First-principles data

When Bi2ZnZr6 [P-62m] is calculated with DFT-r2SCAN, the atomic volume is 22.8 Å3/atom. When Hf3Ni2Zn9 [Immm] is calculated with DFT-r2SCAN, the atomic volume is 14.9 Å3/atom. When In4AlGa3N2As6 [Cm] is calculated with DFT-PBEsol, the atomic volume is 21.7 Å3/atom. When Ag3Co4Ir [P3m1] is calculated with SevenNet-l3i5 (machine-learned potential), the atomic volume is 14.1 Å3/atom. When Pb5Ba3Si4O16 [Pm] is calculated with DFT-r2SCAN, the atomic volume is 16.0 Å3/atom. When CuNiSrSi [R3m] is calculated with SevenNet-0 (machine-learned potential), the atomic volume is 19.1 Å3/atom. When GaAl3Ir4Ba8 [R3m] is calculated with DFT-PBEsol, the atomic volume is 35.3 Å3/atom. When TiHf11N16 [Pm] is calculated with DFT-HSE06, the atomic volume is 11.9 Å3/atom. We ran DFT-r2SCAN on AgKF5 [C2/m] and found that its atomic volume is 14.7 Å3/atom. When Al8Cu2Ni2WRu3 [Fmmm] is calculated with DFT-r2SCAN, the atomic volume is 13.2 Å3/atom. We ran DFT-r2SCAN on Sc2RbCsS4 [Pm] and found that its atomic volume is 25.3 Å3/atom. When CdNa2Cl4 [Cmmm] is calculated with DFT-PBEsol, the atomic volume is 24.8 Å3/atom. We ran SevenNet-l3i5 (machine-learned potential) on Zr2B [C2/m] and found that its atomic volume is 17.2 Å3/atom. When Hf4Ti4NiPd3 [Pm] is calculated with r2SCAN+rVV10, the atomic volume is 17.7 Å3/atom. When AlGa2In2N5 [C2] is calculated with DFT-PBEsol, the atomic volume is 12.7 Å3/atom. When eta-manganese(II) nitride is calculated with DFT-PBEsol (remark: not the ground state), the atomic volume is 9.2 Å3/atom. We ran HISS on HgAg3Nb6 [Amm2] and found that its atomic volume is 17.9 Å3/atom. We ran optB86b-vdW on GaAl2Ag3S6 [P31m] and found that its atomic volume is 18.5 Å3/atom. When Al4Cu [R-3m] is calculated with PET-OMAD-S (machine-learned potential), the atomic volume is 15.0 Å3/atom. When GeO2 (germania) [C2/c] is calculated with rigid-ion Morse (force field), the atomic volume is 14.2 Å3/atom. When GeO2 (P42/mnm) is measured, the volume is 9.23 Å³/atom (diffraction). We ran DFT-r2SCAN on BaNi2Ge [P63/mmc] and found that its atomic volume is 20.5 Å3/atom. We ran EAM (force field) on Mo4WTa [Cmmm] and found that its atomic volume is 16.0 Å3/atom. When GaInSb2Se2Te4 [Pm] is calculated with r2SCAN+D3(BJ), the atomic volume is 29.5 Å3/atom. We ran MACE-MPA-0 (machine-learned potential) on AuKSeS [I4/m] and found that its atomic volume is 28.6 Å3/atom. When Ga4AlSb3Se3 [Pmm2] is calculated with PET-OMat-S (machine-learned potential), the atomic volume is 29.6 Å3/atom. When Ni2Cu2IrTa [Imm2] is calculated with DFT-HSE06, the atomic volume is 12.3 Å3/atom. We ran SevenNet-0 (machine-learned potential) on TaYGe [P4/nmm] and found that its atomic volume is 21.2 Å3/atom. We ran DFT-HSE06 on InSc2N3 [Cmcm] and found that its atomic volume is 11.7 Å3/atom. We ran DFT-r2SCAN on AlCrIn2O6 [R3] and found that its atomic volume is 10.6 Å3/atom. When Bi4STe5 [Cm] is calculated with GFN1-xTB (tight binding), the atomic volume is 28.8 Å3/atom. We ran rVV10 on InClBr2 [C2] and found that its atomic volume is 30.1 Å3/atom. We ran DFT-PBEsol on AgAu4 [C2/m] and found that its atomic volume is 16.9 Å3/atom.